According to PBEsol, harmonic, tetragonal Li$_2$TbO$_2$ (I4/mmm) has a minimum PBEsol ω$_{opt}$ at Γ (< 0 if imaginary) of 158 cm⁻¹, a highest Γ-point phonon frequency without LO-TO splitting (PBEsol) of 666 cm⁻¹, a lowest phonon frequency at cell-doubling q-points (PBEsol, negative if imaginary) of 68 cm⁻¹, a most negative phonon frequency (PBEsol, 0 if no imaginary modes) of 0 cm⁻¹, a highest phonon frequency calculated with PBEsol of 734 cm⁻¹ and a mean vibrational frequency calculated with the PBEsol functional of 373 cm⁻¹.

According to r2SCAN meta-GGA, orthorhombic YReB$_2$ (Pnma) has a net spin moment of 0.00 μ_B/atom.

At the r2SCAN meta-GGA level, Lu2RuZn (Fm-3m) shows a ΔE$_f$ of -0.44 eV atom⁻¹.

At the r2SCAN meta-GGA level, tetragonal Ca$_2$MgCd$_2$ (I4/mmm) shows a volume of 27.5 Å^3/atom.

At the r2SCAN meta-GGA level, tetragonal Pb$_2$PaO$_4$Cl (P4/mmm) shows a net spin moment of 0.00 μ_B/atom.

According to HSE06 hybrid DFT, monoclinic CaO$_2$ (C2/c) has a volume of 12.7 Å^3/atom.

According to HSE06 hybrid DFT, wolframite-type MgMoO$_4$ has a low-frequency dielectric constant of 14.8. Experimentally, MgMoO4 (C2/m) has a static permittivity of 7 (polycrystal, microwave measurement).

At the phonons alone in PBEsol, at 300 K level, tetragonal Pd$_4$Be$_3$ (I4/mmm) shows an electronic mean free path ℓ at T = 300 K of 26.3 nm.

At the HSE06 hybrid DFT level, rhombohedral K$_3$Au$_3$As$_2$ (R$\bar{3}$m) shows a calculated electronic band gap of 1.61 eV.

At the r2SCAN+rVV10 level, tetragonal BaHg$_2$Tl$_7$ (P4/mmm) shows a hyperbolic bandwidth of 0.00 eV, a chroma √(a*² + b*²) of 3, a L* colour parameter of 91, an a* (redness/greenness) of -1, a b* component in CIE L*a*b* color space of 3 and a minimum principal-axis plasma energy ħω_p,min of 2.99 eV.

According to isotropic Eliashberg theory in PBEsol, BaPtAg3 (I4mm) has an isotropic Eliashberg T$_c$ of 0.0 K.

At the r2SCAN meta-GGA level, orthorhombic CaAuCd (Pnma) shows a ρ of 8.23 g/cm³, an energy above the convex hull of competing phases of -38 meV/atom, a cohesive energy of 2.87 eV atom⁻¹ and a N(E$_F$) of 0.43 per eV per atom.

At the Boltzmann equation in r2SCAN level, LaGe2O5F (Cm) (temperature: 300, grain: 20) shows a mean κ$_{lat}$ at T = 300 K obtained by solving the phonon Boltzmann equation with r2SCAN force constants of 3.03 W/(m·K), a smallest principal value of the lattice thermal conductivity tensor at 300 K from the Boltzmann transport equation with r²SCAN of 2.47 W/(m·K), a κ$_L$ anisotropy (max/min) at 300 K from the r²SCAN phonon BTE of 1.52, a r2SCAN BTE mode-averaged phonon linewidth normalized by frequency at 300 K of 4.5 %, a ratio of coherence conductivity κ$_c$ to total lattice thermal conductivity κ$_L$ at 300 K (BTE with the r2SCAN functional) of 15 % and a phonon thermal conductivity for 20 nm grains at 300 K calculated with r2SCAN of 1.9 W/(m·K).

At the r2SCAN meta-GGA level, orthorhombic CuZn$_2$GaS$_4$ (Pmn2$_1$) shows a ρ of 4.26 g/cm³, an energy above the convex hull of competing phases of 7 meV/atom and a cohesive energy of 3.53 eV atom⁻¹.

At the HSE06 hybrid DFT level, Pb2ZrSn4F16 (C2/c) shows a calculated minimum direct band gap of 5.21 eV.

At the r2SCAN meta-GGA level, tetragonal ScFePtGa$_7$ (I4mm) shows a largest site-resolved magnetic moment of 2.18 μ_B, a saturation magnetization of 0.00 T, an abs((N_↑ − N_↓)/(N_↑ + N_↓)) at E$_F$ of 0.0 % and an energy change from FM to the most stable non-FM ordering of -25 meV per magnetic atom.

At the r2SCAN meta-GGA level, the (101) surface of FeNiSi2 (P21) (no spin) shows a specific surface energy of 2.02 J/m².

At the HSE06 hybrid DFT level, trigonal HoCuS$_2$ (P3m1) (remark: 4f levels left out) shows a calculated minimum direct band gap of 3.00 eV.

According to HSE06 hybrid DFT, BiCl3 (R-3c) has a calculated minimum direct band gap of 3.07 eV.

According to r2SCAN meta-GGA, RbZr3C2O2 (P3m1) has a ρ of 6.05 g/cm³, an energy above the convex hull of competing phases of 36 meV/atom, a cohesive energy of 6.72 eV atom⁻¹ and a N(E$_F$) of 0.12 per eV per atom.

At the HSE06 hybrid DFT level, WCdPb₂O₆ (R3, No. 146) shows a ΔE$_f$ of -1.53 eV atom⁻¹.

According to r2SCAN meta-GGA, orthorhombic Ti$_2$VB$_4$ (Imm2) has a ΔE$_f$ of -1.00 eV atom⁻¹.

At the r2SCAN+rVV10 with independent particles and HSE06's gap, at long wavelengths level, α-LaS2 (P21/c) shows an IPA birefringence Δn(0) in the static limit of 0.295 and a long-wavelength refractive index (IPA) of 2.74.

At the the Bethe-Salpeter equation (on r2SCAN's bands) level, L-SbOF shows a singlet–triplet energy gap ΔE$_{ST}$ of 582.6 meV and a S$_1$ exciton binding energy (BSE) of 0.505 eV.

At the r2SCAN meta-GGA level, BaInO3 (Pm-3m) shows a volume of 15.1 Å^3/atom.

According to r2SCAN+rVV10, monoclinic PbSnW$_2$O$_8$ (C2) has a ΔE$_f$ of -2.05 eV atom⁻¹.

According to r2SCAN meta-GGA, orthorhombic BaCu$_4$S$_3$ (Cmcm) has a ΔE$_f$ of -0.79 eV atom⁻¹.

According to r2SCAN meta-GGA, hexagonal AgTaS$_2$ (P$\bar{6}$m2) has a calculated electronic band gap of 0.00 eV.

At the r2SCAN meta-GGA level, monoclinic LaBiOS$_2$ shows a largest principal effective mass of holes of 12.17 mₑ, an energy separation between the highest and second-highest valence bands at the VBM k-point of 0.13 eV, a minimum energy separation to the next conduction band for states near the CBM of 0.00 eV, a smallest separation ΔE$_{min}$ to the next band for near-edge hole states of 0.00 eV and an average in-plane electron effective mass (r2SCAN) of 0.18 mₑ.

At the r2SCAN+rVV10, from the Fermi surface level, AlB2-type ScZn$_2$ shows a ⟨ħω_p⟩ of 5.71 eV.

According to derived from HSE06 and from r2SCAN's bands fitted to HSE06's (with spin-orbit coupling), YBiBr6 (R3) (temperature: 300, bands: hse06, carriers: holes, doping: 19) has a calculated band gap with SOC of 3.31 eV.

According to an independent-particle absorption spectrum (r2SCAN, shifted to HSE06's gap), orthorhombic Rb$_2$CuTaS$_4$ (Fddd) has an optical anisotropy Δn (589 nm) of 0.230, a real part of the complex refractive index at 589 nm of 2.21 and a calculated absorption onset relative to the band gap of 0.35 eV.